Within LDA, antifluorite Mg2Sn (space group Fm-3m) is found to have a B_0 of 47 GPa. In the lab, Mg2Sn (Fm-3m) shows a bulk modulus of 41.3 GPa (Voigt average from measured stiffnesses).
orthorhombic CuSe₃Br (space group Pmna) was studied in B3LYP, Reuss's bound, as under hydrostatic pressure, where its B_0 equals 12 GPa.
rocksalt strontium telluride was studied in rev-vdW-DF2, where its B_0 equals 35 GPa. When it is measured, the bulk modulus is 40 GPa.
B2 MgAg (space group Pm-3m) was studied in PBE, where its B_0 equals 64 GPa. Measurements on it find a bulk modulus of 64.8 GPa (beta', single crystal, 350 K, from single-crystal elastic constants).
monoclinic neodymium phosphate (space group P2₁/c) was studied in vdW-DF2, where its B_0 equals 112 GPa. As measured, it has a bulk modulus of 127 GPa (polycrystal).
Within PBEsol, Reuss's bound at 300 K, on the crystal relaxed again in that, zincblende cadmium sulfide (space group F-43m) is found to have a B_0 of 60 GPa. Experiment gives CdS (greenockite, P63mc) a bulk modulus of 60.7 GPa (single crystal, 298 K, adiabatic, constant electric field).
Within r²SCAN+U, Reuss's bound at 300 K, Co₃Al₂Si₃O₁₂ garnet is found to have a B_0 of 177 GPa.
matlockite-type barium fluorochloride (space group P4/nmm) was studied in vdW-DF3-opt2, where its B_0 equals 48 GPa. Experiment gives it a bulk modulus of 44 GPa (single crystal, 298 K, ultrasonic pulse echo and Brillouin scattering).
Within OFR2, cubic aluminum antimonide (space group F-43m) is found to have a B_0 of 56 GPa. In experiments on AlSb (F-43m), the bulk modulus is 59.3 GPa (sphalerite, 300 K, from elastic constants, ultrasonic wave propagation).
PbAlO(BO3) (space group Pnma) (on the r2SCAN structure) was studied in RPA (remark: Reuss's bound; only a stand-in for this quantity), where its B_0 equals 78 GPa.
Within RPBE, antifluorite magnesium plumbide is found to have a B_0 of 32 GPa. In the lab, Mg2Pb (Fm-3m) shows a bulk modulus of 38.6 GPa (Voigt average from measured stiffnesses).
Within PBEsol, spessartine (Mn₃Al₂Si₃O₁₂) is found to have a B_0 of 169 GPa. Experiment gives it a bulk modulus of 177.6 GPa (isothermal).